1. Rb2NbF4 [I4/mmm, no. 139]: hybrid DFT (HSE06) (remark: doubtful: it relaxed to a cell whose proportions differ from the given one's by over 8%; without LO-TO splitting) highest Γ-point phonon frequency 412 1/cm
2. SnSi3 [Cm], +3% biaxial strain in the (001) plane, other dimensions held: r²SCAN-L calculated electronic band gap 0.58 eV
3. YGe2 [I4/mmm, no. 139]: DFT (PBEsol) (remark: without LO-TO splitting) highest Γ-point phonon frequency 280 1/cm
4. MgAg2SiSe4 [Pmn21, no. 31]: DFT (r2SCAN) mh* (harmonic average over directions) 0.878 mₑ
5. Ni7Ag [Fm-3m, no. 225]: DFT (PBEsol) highest spin moment of any atom 0.641 Bohr magnetons, isotropic Poisson ratio (VRH) 0.314, speed of sound (longitudinal, polycrystalline) 5.825 km/s, vt (polycrystal) 3.035 km/s, θD from the mean sound velocity 452.2 K
6. pyrite-type SiO2 [Pa-3], at 6 GPa: r²SCAN+D4 atomic volume 7.1 Å³ per atom; vs observed: SiO2 (P3221) at ambient pressure: volume 12.55 Å³/atom (diffraction)
7. C16 Zr2Ni [I4/mcm, no. 140]: rVV10 DOS near EF (about ±0.2 eV) 1.109 states/eV per atom
8. TaNb3Ni2 [Amm2, no. 38], -1.6% (100) biaxial strain: DFT (PBEsol) calculated electronic band gap 0.00 eV
9. Ba2HfS4 [I4/mmm, no. 139]: MACE-MPA-0 (machine-learned potential) atomic volume 27.8 Å³ per atom
10. CuGa3As2Se2 [P-4m2, no. 115], external pressure of 4.5 GPa: DFT (LDA) atomic volume 20.6 Å³ per atom
11. BeCd2O3 [Imm2, no. 44]: DFT (PBEsol) atomic volume 12.2 Å³ per atom
12. TaNb3Mo4 [Pmmm], +0.8% uniaxial strain along [010]: PET-OMat-S (machine-learned potential) atomic volume 16.9 Å³ per atom
13. ZrAuGa [F-43m, no. 216]: hybrid DFT (HSE06) atomic volume 20.4 Å³ per atom
14. MgCdPt2In2 [P-4m2, no. 115]: DFT (PBEsol) atomic volume 21.1 Å³ per atom
15. Ba3GeSn2O9 [P-3m1, no. 164]: SevenNet-0 (machine-learned potential) E_f -2.19 eV atom⁻¹
16. TlAuI2 [C2/m, no. 12], -1% uniaxial strain parallel to [001]: DD-r²SCANH calculated lowest direct bandgap 3.586 eV